Simulation summary

Compound; Space group; Case; experimental value; Functional; Result
PtLiZn; I4mm; on the lattice of PtAuZn; -; DFT (PBEsol); "density of states within about 0.2 eV of the Fermi level 0.266 states/eV per atom; mean Fermi velocity 8.481 10⁵ m/s; Drude plasma energy (mean over directions) 5.965 eV; Drude plasma energy (in the basal plane) 6.305 eV; Drude plasma energy (along c) 5.216 eV; resistivity times mean free path, ρλ (mean over directions) 12.42 10⁻¹⁶ Ω m²"
tetragonal Sr₂AlO₃H; I4mm, tetragonal; under 6 GPa; -; DFT (PBEsol); static dielectric constant 10.8
rhombohedral SrCaNCl; R3m, rhombohedral; -; -; DFT (PBEsol); long-wavelength refractive index (mean over directions) 2.196
HgI2Cl; P1; -; -; rVV10; "shear modulus (Hill average) 4.51 GPa; Young's modulus (Hill average) 12.13 GPa; Poisson's ratio (Hill average) 0.346"
monoclinic Cu₅In; C2/m, monoclinic; -; -; PET-OMat-S (machine-learned potential); formation energy 0.03 eV/atom
tetragonal CdCuTeF; P4/nmm, tetragonal; -; -; PET-MAD-S 1.6 (machine-learned potential); formation energy -0.97 eV/atom
LaSeF; R-3m; on the lattice of LaSF; unstrained LaSeF (P4/nmm): band gap = 2.3 eV (powder, diffuse reflectance); hybrid DFT (HSE06); calculated band gap 3.23 eV
27R-silicon carbide; -; +3% axial strain along [1-100] at fixed cross-section; -; DFT (r2SCAN); "energy relative to the unstrained cell 14.61 meV/atom; uniaxial stress, positive in tension 14.77 GPa"